Calculated properties

When magnesium plumbide [P3̄m1, No. 164] is calculated with DFT-LDA, the volume per atom is 24.4 Å³ per atom. In experiments on Mg2Pb (Fm-3m), the volume is 26.62 Å³/atom (diffraction). We ran MACE-MPA-0 (machine-learned potential) on Ba₃IrMn₂O₉ [R3m, No. 160] and found that its volume per atom is 14.4 Å³ per atom. We ran DFT (PBEsol) on orthorhombic perovskite strontium hafnate [Pnma, No. 62] (+1.2% biaxial strain in the (001) plane) and found that its volume per atom is 13.7 Å³ per atom. We ran DFT (PBE) on CsCeO₂ [P4/mmm, No. 123] and found that its volume per atom is 23.8 Å³ per atom.